DFT results

HSE06 gives an iridium substitutional on zinc (Ir_Zn) (site 4 of 4) in 8H-zinc sulfide (P6₃mc, no. 186) (1 out of 24) a calculated width of the largest electronic gap close to EF of 1.542 eV, a calculated energy of the lowest unoccupied state relative to the highest occupied state of 1.542 eV, a total spin magnetic moment of the cell of 3 μB and a largest local magnetic moment (spin contribution) of 1.657 μB. Experimentally, undoped ZnS (8H, P63mc) has a band gap of 3.83 eV. DD-r2SCANH gives an iron substitutional on mercury (Fe_Hg) in mercuric oxide (P3₂21, no. 154) (1 out of 12) (remark: doubtful: the moment doesn't fit the electron count, so bands are partly filled on this k-mesh) a calculated width of the largest electronic gap close to EF of 1.341 eV, a calculated energy of the lowest unoccupied state relative to the highest occupied state of 0.000 eV, a total spin magnetic moment of the cell of 4.5 μB and a largest local magnetic moment (spin contribution) of 3.956 μB. As measured, undoped HgO (Pnma) has a band gap of 2.2 eV. HSE06 gives a fluorine substitutional on oxygen (F_O) (next to 1 Ga and 2 Ta) in gallium tantalate (Cmmm, no. 65) (1 out of 16) a calculated width of the largest electronic gap close to EF of 2.567 eV, a calculated energy of the lowest unoccupied state relative to the highest occupied state of 1.018 eV, a total spin magnetic moment of the cell of 1 μB and a largest local magnetic moment (spin contribution) of 0.209 μB. In the lab, undoped GaTaO4 (P2/c) shows a band gap of 4.61 eV (powder, diffuse reflectance). r2SCAN+rVV10 gives a tungsten substitutional on ruthenium (W_Ru) in Ba₂LaRuO₆ (R3̄, no. 148) (1 out of 4) (remark: not the ground state) a calculated width of the largest electronic gap close to EF of 0.877 eV and a calculated energy of the lowest unoccupied state relative to the highest occupied state of 0.000 eV. HSE12 gives an arsenic substitutional on bismuth (As_Bi) in Bi₂Se₃O₁₀ (C2/c, no. 15) (1 out of 4) a calculated width of the largest electronic gap close to EF of 5.633 eV and a calculated energy of the lowest unoccupied state relative to the highest occupied state of 5.633 eV. r2SCAN+rVV10 gives a copper substitutional on magnesium (Cu_Mg) in K₂Mg₂AsBi (P4mm, no. 99) (1 out of 8) a calculated width of the largest electronic gap close to EF of 0.811 eV and a calculated energy of the lowest unoccupied state relative to the highest occupied state of 0.000 eV. SCAN gives B₃As₂Sb (I4̄m2, no. 119) a calculated width of the largest electronic gap close to EF of 1.036 eV and a calculated energy of the lowest unoccupied state relative to the highest occupied state of 1.036 eV. DD-RSH-CAM predicts that silver thiophosphate (Pmn2₁, no. 31) has a calculated width of the largest electronic gap close to EF of 2.636 eV and a calculated energy of the lowest unoccupied state relative to the highest occupied state of 2.636 eV. When it is measured, the band gap is 2.43 eV (powder, diffuse reflectance). GW (G0W0 from HSE06) predicts that ordered HfSe₁.₅Te₀.₅ (Pm, no. 6) has a calculated width of the largest electronic gap close to EF of 0.530 eV and a calculated energy of the lowest unoccupied state relative to the highest occupied state of 0.530 eV. HSE06 predicts that a neutral Te vacancy (next to 2 Cd and 2 Hg) in Cd3HgTe4 (Pmm2) (32-atom cell) has a calculated width of the largest electronic gap close to EF of 1.462 eV and a calculated energy of the lowest unoccupied state relative to the highest occupied state of 1.462 eV. In the lab, Cd0.75Hg0.25Te (alloy, F-43m) shows an optical gap of 1.15 eV (film, electrodeposited as x = 0.72, annealed at 300 C with Hg loss, optical absorption). r2SCAN+D3(BJ) predicts that Ga4AlAs5 (I-4m2) has a calculated width of the largest electronic gap close to EF of 1.217 eV and a calculated energy of the lowest unoccupied state relative to the highest occupied state of 1.217 eV. Measurements on Al0.2Ga0.8As (alloy, F-43m) find a band gap of 1.76 eV (film, low temperature, -400 mV bias, photocurrent onset). HSE06 gives a tin substitutional on phosphorus (Sn_P) in Be₂PN₃ (Cmc2₁, no. 36) (1 out of 6) (remark: doubtful: the run may have ended in a false, metastable or unconverged electronic or spin state) a calculated width of the largest electronic gap close to EF of 5.529 eV, a total spin magnetic moment of the cell of 0.001 μB and a largest local magnetic moment (spin contribution) of 0.002 μB. HISS gives a lithium substitutional on sodium (Li_Na) (next to 4 F and 2 H) in Na₄HF₃ (Pm3̄m, no. 221) (1 out of 16) a calculated width of the largest electronic gap close to EF of 7.476 eV and a calculated energy of the lowest unoccupied state relative to the highest occupied state of 7.476 eV. r2SCAN predicts that barium indate (Pmm2, no. 25) has a calculated width of the largest electronic gap close to EF of 0.907 eV and a calculated energy of the lowest unoccupied state relative to the highest occupied state of 0.907 eV. Measurements on Ba2In2O5 (Ima2) find an optical gap of 2.94 eV (at an unstated temperature, by diffuse reflectance spectroscopy, on a polycrystal). DD-RSH-CAM predicts that Ca substituting for Sn in pyrite-type SnO2 (Pa-3) (1 in 16) (remark: doubtful: the run may have ended in a false, metastable or unconverged electronic or spin state) has a calculated width of the largest electronic gap close to EF of 1.735 eV, a calculated energy of the lowest unoccupied state relative to the highest occupied state of 0.000 eV and a largest local magnetic moment (spin contribution) of 0.315 μB. In the lab, undoped SnO2 (tetragonal, P42/mnm) shows a band gap of 3.6 eV. HSE06 gives MgTl₂Cl₄ (C2/m, no. 12) a calculated width of the largest electronic gap close to EF of 4.293 eV and a calculated energy of the lowest unoccupied state relative to the highest occupied state of 4.293 eV. HSE06 predicts that Na2H6N4C4O5F (Cm) (close pair) has a calculated width of the largest electronic gap close to EF of 3.281 eV and a calculated energy of the lowest unoccupied state relative to the highest occupied state of 3.281 eV. DSH predicts that a neutral cadmium vacancy (V_Cd) in ordered Cd₀.₂₅Zn₀.₇₅O (P2₁, no. 4) (32-site supercell) (remark: doubtful) has a calculated width of the largest electronic gap close to EF of 1.714 eV. Experimentally, Cd0.25Zn0.75O (alloy, P63mc) has a band gap of 2.46 eV (film, near-band-edge luminescence). PBEsol predicts that vacancy-ordered double perovskite cesium tellurium bromide (Fm3̄m, no. 225) has a calculated width of the largest electronic gap close to EF of 1.908 eV and a calculated energy of the lowest unoccupied state relative to the highest occupied state of 1.908 eV. Experiment gives it an optical gap of 1.9 eV (powder, absorption edge). DD-RSH-CAM predicts that LiNbO3-type zinc metatitanate has a calculated width of the largest electronic gap close to EF of 5.849 eV and a calculated energy of the lowest unoccupied state relative to the highest occupied state of 5.849 eV. Experimentally, ZnTiO3 (R-3) has a band gap of 3.1 eV. WC predicts that NaBiHf2O6 (C2/m) has a calculated width of the largest electronic gap close to EF of 3.356 eV and a calculated energy of the lowest unoccupied state relative to the highest occupied state of 3.356 eV. HSE06 gives an aluminum substitutional on boron (Al_B) in Tl₃BS₃ (P2₁/m, no. 11) (1 out of 4) a calculated width of the largest electronic gap close to EF of 1.546 eV and a calculated energy of the lowest unoccupied state relative to the highest occupied state of 1.546 eV. HSE06 gives an arsenic substitutional on nitrogen (As_N) (5-fold site) in Rb₂N₃I (P4/mbm, no. 127) (1 out of 12) a calculated width of the largest electronic gap close to EF of 3.427 eV and a calculated energy of the lowest unoccupied state relative to the highest occupied state of 3.427 eV. r2SCAN predicts that a thallium substitutional on cadmium (Tl_Cd) (site 1 of 4) in Cd₄Zn₃Te₇ (R3m, no. 160) (1 out of 12) (remark: doubtful) has a calculated width of the largest electronic gap close to EF of 0.597 eV. HSE06 gives a copper substitutional on nickel (Cu_Ni) in Mg₂NiO₄ (Imma, no. 74) (1 out of 4) a calculated width of the largest electronic gap close to EF of 1.184 eV, a calculated energy of the lowest unoccupied state relative to the highest occupied state of 1.184 eV, a total spin magnetic moment of the cell of 0.999 μB and a largest local magnetic moment (spin contribution) of 0.441 μB. PBEsol gives a neutral bromine vacancy (V_Br) in Cs₂BrClF₂ (I4mm, no. 107) (30-site supercell) a calculated width of the largest electronic gap close to EF of 1.995 eV and a calculated energy of the lowest unoccupied state relative to the highest occupied state of 0.968 eV. HSE06 gives a gallium substitutional on zinc (Ga_Zn) in Cd₂ZnSSe₂ (Cmc2₁, no. 36) (1 out of 6) a calculated width of the largest electronic gap close to EF of 1.781 eV and a calculated energy of the lowest unoccupied state relative to the highest occupied state of 0.000 eV. DD-PBE0 gives a rhenium substitutional on silicon (Re_Si) in 3C-silicon carbide (F4̄3m, no. 216) (1 out of 27) (remark: doubtful: the moment doesn't fit the electron count, so bands are partly filled on this k-mesh) a calculated width of the largest electronic gap close to EF of 0.705 eV, a calculated energy of the lowest unoccupied state relative to the highest occupied state of 0.000 eV, a total spin magnetic moment of the cell of 1.75 μB and a largest local magnetic moment (spin contribution) of 1.393 μB. Measurements on undoped SiC (β, sphalerite, F-43m) find a band gap of 2.3 eV (298 K). HSE06 predicts that an arsenic substitutional on zinc (As_Zn) in zinc oxide (F4̄3m, no. 216) (1 out of 16) has a calculated width of the largest electronic gap close to EF of 1.902 eV and a calculated energy of the lowest unoccupied state relative to the highest occupied state of 0.000 eV. In experiments on undoped ZnO (zinc blende, F-43m), the band gap is 3.27 eV. PBEsol predicts that a titanium substitutional on lutetium (Ti_Lu) in perovskite lanthanum lutetium oxide (1 out of 8) has a calculated width of the largest electronic gap close to EF of 2.956 eV and a calculated energy of the lowest unoccupied state relative to the highest occupied state of 0.214 eV. In the lab, LaLuO3 (Pnma) shows an optical gap of 5.6 eV (at an unstated temperature, on a single crystal). HSE06 gives Y₃PO₃ (P1̄, no. 2) a calculated width of the largest electronic gap close to EF of 2.093 eV and a calculated energy of the lowest unoccupied state relative to the highest occupied state of 2.093 eV. DD-r2SCANH gives a neutral strontium vacancy (V_Sr) in SrCaMnO₄ (I4mm, no. 107) (28-site supercell) a calculated width of the largest electronic gap close to EF of 1.244 eV, a calculated energy of the lowest unoccupied state relative to the highest occupied state of 0.565 eV, a total spin magnetic moment of the cell of 0.000 μB and a largest local magnetic moment (spin contribution) of 2.601 μB.